First-principles data

With r²SCAN, we obtain for tetragonal MoSe$_4$Sn [I4$_1$md] a ΔE$_f$ of -0.27 eV/atom.
With r²SCAN, we obtain for monoclinic MgPb$_2$S$_6$Sn$_3$ [C2/m] (remark: doubtful: it includes the strain energy of another functional's geometry) a ΔE$_f$ of -0.68 eV/atom.
With SevenNet-l3i5 (machine-learned potential), we obtain for Pt7NiGe4 [C2/m] a ΔE$_f$ of -0.36 eV/atom.
Calculations on monoclinic Hf$_3$PtS$_2$Se$_6$ [P2/m] with rev-vdW-DF2 yield a ΔE$_f$ of -1.10 eV/atom.
With LDA, we obtain for monoclinic Ge$_2$S$_3$Sn$_4$Te$_3$ [Pm] (remark: doubtful: it includes the strain energy of another functional's geometry) a ΔE$_f$ of -0.34 eV/atom.
Calculations on tetragonal Cu$_2$LuMg [P4/mmm] with WC yield a ΔE$_f$ of -0.16 eV/atom.
With rMS-RPBEl, we obtain for Nb4Ge3 [I4/mmm] (remark: doubtful: it includes the strain energy of another functional's geometry) a ΔE$_f$ of -0.35 eV/atom.
With GGA-PBEsol, we obtain for hexagonal Se$_2$SnTa [P6$_3$/mmc] a ΔE$_f$ of -0.67 eV/atom.
Calculations on trigonal GeSn$_2$ [P-3m1] with r²SCAN yield a ΔE$_f$ of 0.09 eV/atom.
With rev-vdW-DF2, we obtain for Mn2Fe5Ni3 [P2/m] (remark: doubtful: it includes the strain energy of another functional's geometry) a ΔE$_f$ of -0.01 eV/atom.
With SOGGA, we obtain for monoclinic Ag$_2$Cu$_4$In$_2$Ni [C2/m] a ΔE$_f$ of 0.01 eV/atom.
With LDA, we obtain for trigonal Cd$_3$SeTe$_5$Zn$_3$ [P3m1] a ΔE$_f$ of -0.27 eV/atom.
Calculations on orthorhombic C$_4$Hf$_5$P [Immm] with GAM yield a ΔE$_f$ of -0.34 eV/atom.
Calculations on Zn8Ge [I4/mmm] with r²SCAN yield a ΔE$_f$ of 0.10 eV/atom.
Calculations on hexagonal As$_2$Hf$_3$Sb$_2$Zr [P-6m2] with r²SCAN yield a ΔE$_f$ of -0.98 eV/atom.
With SCAN, we obtain for tetragonal MgPt$_3$ [I4/mmm] (remark: doubtful: it includes the strain energy of another functional's geometry) a ΔE$_f$ of -0.57 eV/atom. In experiments on MgPt3 (Pm-3m), the formation enthalpy is -178 kJ/mol, or -0.4612 eV/atom (powder, 298 K, solution calorimetry in tin).